{"compound": "half-Heusler ZrNiSn", "space_group": "F-43m", "measured": "shear modulus = 75.1 GPa (half-Heusler, isotropic polycrystal, printed as c44, RUS), Young's modulus = 214 GPa (half-Heusler, polycrystal, RUS), Poisson's ratio = 0.249 (half-Heusler, polycrystal, hot-pressed)", "method": "B3LYP", "isotropic shear modulus [GPa]": 73.8, "Young's modulus (isotropic average) [GPa]": 184, "polycrystalline Poisson's ratio ν": 0.248, "second-order elastic constant C11 [GPa]": 229, "second-order elastic constant C12 [GPa]": 68.0, "second-order elastic constant C13 [GPa]": 68.0}
{"compound": "kagome-staircase Ni3V2O8", "method": "vdW-DF3-opt2", "isotropic shear modulus [GPa]": 65.0, "Young's modulus (isotropic average) [GPa]": 169, "polycrystalline Poisson's ratio ν": 0.299, "second-order elastic constant C11 [GPa]": 221, "second-order elastic constant C12 [GPa]": 98.3, "second-order elastic constant C13 [GPa]": 94.4}
{"compound": "rock-salt AgBr", "space_group": "Fm-3m, #225", "measured": "shear modulus = 8.8 GPa, Young's modulus = 24.7 GPa, Poisson's ratio = 0.401 (treated as isotropic solid), C11 = 56.1 GPa (NaCl type, single crystal, 300 K, adiabatic), C12 = 32.7 GPa (300 K)", "method": "vdW-DF-cx", "isotropic shear modulus [GPa]": 10.0, "Young's modulus (isotropic average) [GPa]": 28.2, "polycrystalline Poisson's ratio ν": 0.405, "second-order elastic constant C11 [GPa]": 77.7, "second-order elastic constant C12 [GPa]": 35.7, "second-order elastic constant C13 [GPa]": 35.7}
{"compound": "iron oxide (Fe4O5)", "space_group": "Cmcm, #63", "method": "HSEsol", "isotropic shear modulus [GPa]": 89.4, "Young's modulus (isotropic average) [GPa]": 235, "polycrystalline Poisson's ratio ν": 0.314, "second-order elastic constant C11 [GPa]": 377, "second-order elastic constant C12 [GPa]": 138, "second-order elastic constant C13 [GPa]": 130}
{"compound": "strontianite (SrCO3)", "space_group": "Pnma, #62", "measured": "shear modulus = 32 GPa (strontianite (aragonite type), single crystal, 298 K, aggregate from single-crystal stiffnesses, Brillouin spectroscopy)", "method": "DFT-LDA", "isotropic shear modulus [GPa]": 35.5, "Young's modulus (isotropic average) [GPa]": 91.7, "polycrystalline Poisson's ratio ν": 0.291, "second-order elastic constant C11 [GPa]": 82.2, "second-order elastic constant C12 [GPa]": 40.6, "second-order elastic constant C13 [GPa]": 52.1}
{"compound": "rock-salt YbS", "space_group": "Fm-3m", "method": "r2SCAN meta-GGA", "isotropic shear modulus [GPa]": 56.0, "Young's modulus (isotropic average) [GPa]": 133, "polycrystalline Poisson's ratio ν": 0.184, "second-order elastic constant C11 [GPa]": 182, "second-order elastic constant C12 [GPa]": 13.6, "second-order elastic constant C13 [GPa]": 13.6}
{"compound": "infinite-layer LaNiO2", "method": "vdW-DF2", "isotropic shear modulus [GPa]": 52.5, "Young's modulus (isotropic average) [GPa]": 139, "polycrystalline Poisson's ratio ν": 0.320, "second-order elastic constant C11 [GPa]": 242, "second-order elastic constant C12 [GPa]": 123, "second-order elastic constant C13 [GPa]": 53.6}
{"compound": "body-centered cubic V", "measured": "shear modulus = 47 GPa (300 K), Young's modulus = 127.6 GPa (A2), Poisson's ratio = 0.35 (bcc, 298 K), C11 = 227.9 GPa (single crystal, 293 K, ultrasonic), C12 = 119 GPa (single crystal, 300 K)", "method": "AM05", "isotropic shear modulus [GPa]": 37.3, "Young's modulus (isotropic average) [GPa]": 105, "polycrystalline Poisson's ratio ν": 0.411, "second-order elastic constant C11 [GPa]": 293, "second-order elastic constant C12 [GPa]": 148, "second-order elastic constant C13 [GPa]": 148}